| Formula | Space group | System | measured | Theory | Magnetization M [μ_B/atom] |
|---|---|---|---|---|---|
| Fe2AlB2 | Cmmm | spins up-up-down | Fe2AlB2 (orthorhombic Fe2AlB2 type, Cmmm): saturation moment per atom 0.5 μB (powder, SQUID magnetometry) | PBEsol | 0.2 |
| Pd₅Ni₄ | Immm, orthorhombic | uniaxial [100] strain of +2%, laterally clamped | - | PBEsol | 0.5 |